First-principles data

According to SevenNet-l3i5 (machine-learned potential), KSr2RuO5 (space group Immm, orthorhombic) (remark: not the ground state) has a formation energy of -1.9 eV/atom.
According to HISS, TaCo3 (space group I4/mmm, tetragonal) has a density of states within about 0.2 eV of the Fermi level of 0.316 states/eV per atom, a spin polarisation near the Fermi level of -0.73 % and a largest spin moment on one atom of 1.843 μB.
According to DFT (r2SCAN), a neutral Co-on-Ru antisite defect (Co_Ru) (site 3 of 4) in Ru6CoCuAl8 (space group P4/mmm, tetragonal) (32-atom cell, from the pure elements) has a formation energy of 0.5 eV.
At the SevenNet-l3i5 (machine-learned potential) level, Hf4CoAg (space group P4/mmm, tetragonal) shows a volume of 19 Å³/atom.
According to hybrid DFT (HSE06), ordered Ta0.75Nb1.25N3 (space group Pm, monoclinic) (remark: doubtful: it includes the strain energy of another functional's geometry) has a formation energy of -1.1 eV/atom.
At the DFT (r2SCAN) level, CuPd6AuSn4 (space group P-3m1, trigonal) shows a density of states within about 0.4 eV of the Fermi level of 0.341 states/eV per atom.
According to DFT (LDA), a neutral vacancy on the Si sublattice (V_Si) (site 1 of 5) in SnSi5CGe5 (space group Pmm2, orthorhombic) (48-atom cell, from the pure elements) (remark: doubtful: it includes the strain energy of another functional's geometry) has a formation energy of 2.4 eV.
According to DFT (r2SCAN), Au substituting for Rh (next to 5 Rh and 7 Ru) in Ru5Rh7 (space group P2/m) (1 in 14) has a lattice constant a of 5.384 Å, a lattice constant b of 3.797 Å, a lattice constant c of 8.521 Å, a mean distance from the doped site to its 12 nearest neighbours of 2.742 Å and a change in volume per atom of 1.083 %.
At the DFT (r2SCAN) level, the (110) Cs3CoH6 surface (space group Fm-3m, cubic) (12.4 Å film) shows a theoretical smallest direct gap of 1.409 eV.
According to hybrid DFT (HSE06), Sc4IrCu2In (space group R-3m, rhombohedral) has a density of states within about 0.4 eV of the Fermi level of 0.481 states/eV per atom.
According to PBEsol+D3, a neutral Al-on-Se antisite defect (Al_Se) (site 3 of 8) in InGa2AlSe4 (space group P3m1, trigonal) (48-atom cell) (remark: doubtful: the moment doesn't fit the electron count, so bands are partly filled on this k-mesh) has a net spin moment of the cell of 0.750 μB and a largest spin moment on one atom of 0.202 μB.
According to r2SCAN+rVV10, a sheet of PbGeI4 (space group C2/m) (3 layers) has an ionization potential of 6.2 eV.
At the DFT-PBEsol level, Si substituting for As (Si_As) in CuGeAsTe (space group R3m, rhombohedral) (1 in 7) shows a density of states within about 0.4 eV of the Fermi level of 0.277 states/eV per atom.
According to r2SCAN+D3(BJ)-ATM, the (11-20) CdZn3Se2Te2 surface (space group P3m1, trigonal) (4.2 Å film) has a surface energy of 0.3 J/m2.
At the DFT-PBEsol level, the (110) BaScAuTe3 surface (space group Cmcm, orthorhombic) (8.3 Å film) shows a mean distance to the nearest neighbour of 2.828 Å, a distance between the film's outermost nuclei of 6.918 Å and a shortest distance between two atoms of 2.635 Å.
According to DFT-PBEsol, Hg substituting for Zn in ZrCuSiAs-type LaZnAsO (space group P4/nmm) (1 in 8) has a theoretical widest gap near the Fermi level of 0.383 eV and a theoretical gap between filled and empty levels of 0.383 eV. Experiment gives undoped LaZnAsO (tetragonal ZrCuSiAs-type, P4/nmm) a band gap of 1.5 eV (quoted from earlier work).
At the PET-OMat-S (machine-learned potential) level, titanium ditelluride (space group P6_3mc, hexagonal) (remark: doubtful: it includes the strain energy of another functional's geometry) shows a formation energy of -0.7 eV/atom. When TiTe2 (P-3m1) is measured, the formation enthalpy is -50.9 kcal/mol.
According to SG4, NiSn6Bi (space group C2/m) has a density of states within about 0.4 eV of the Fermi level of 0.483 states/eV per atom.
According to hybrid DFT (HSE06), the (010) Sc4N2Se3 surface (space group C2/m, monoclinic) (3.7 Å film) has an ionization potential of 6.7 eV.
At the GW (G₀W₀@r2SCAN) level, a sheet of ScSeCl (space group Pmmn) (2 layers) shows a theoretical smallest direct gap of 3.345 eV.
At the DFT-PBEsol level, HfCrPt6 (space group P4/mmm, tetragonal) shows a density of states within about 0.4 eV of the Fermi level of 0.860 states/eV per atom, a spin polarisation near the Fermi level of 54.12 % and a largest spin moment on one atom of 2.976 μB.
According to DFT (r2SCAN), Ta substituting for Nb (Ta_Nb) in Hf2ZrNbN4 (space group Pmm2, orthorhombic) (1 in 4) has a lattice constant a of 3.191 Å, a lattice constant b of 4.511 Å, a lattice constant c of 6.398 Å, a mean distance from the doped site to its 6 nearest neighbours of 2.252 Å and a change in volume per atom of -0.190 %.
According to DFT-PBEsol, the (11-20) ScHf3C2S2 surface (space group P3m1, trigonal) (8.4 Å film) has a density of states within about 0.2 eV of the Fermi level of 0.495 states/eV per atom.
According to DFT-PBEsol, a neutral vacancy on the Au sublattice (V_Au) in CsAgAu2Se2 (space group C2/m, monoclinic) (36-atom cell, from the pure elements) has a formation energy of 1.0 eV.
At the hybrid DFT (HSE06) level, Ir substituting for Cu (Ir_Cu) in chalcopyrite CuBSe2 (1 in 8) shows a theoretical gap between filled and empty levels of 0.934 eV.
According to DFT-PBEsol, a (100) slab of Rh3Sn4 (about 12 Å thick, with Cu for the outermost Rh) has a work function of 4.4 eV.
At the DFT-PBEsol level, the (010) Cr2Ag2SbS6 surface (space group C2/m, monoclinic) (5.4 Å film) shows a largest spin moment on one atom of 2.446 μB.
According to DFT (LDA), Zr3Ge2 (space group P4/mbm, tetragonal) has a density of states within about 0.4 eV of the Fermi level of 0.728 states/eV per atom.
According to mBEEF, LiLa2FeO6 (space group R-3, rhombohedral) (remark: not the ground state) has a largest spin moment on one atom of 2.429 μB.
At the rVV10 level, silicon monoselenide (space group Cmc2_1, orthorhombic) shows a volume of 25 Å³/atom.
According to SOGGA, a (110) slab of La5AgZn4 (about 8 Å thick) has a theoretical band gap of 0.0 eV.
According to DFT (r2SCAN), TiFeH (space group Pmma) (remark: doubtful: the cells may be in different spin or electronic states, so their differences needn't come from the stated change) has a lattice constant a of 4.225 Å, a lattice constant b of 2.888 Å, a lattice constant c of 4.544 Å and a density of 6.273 g/cm³.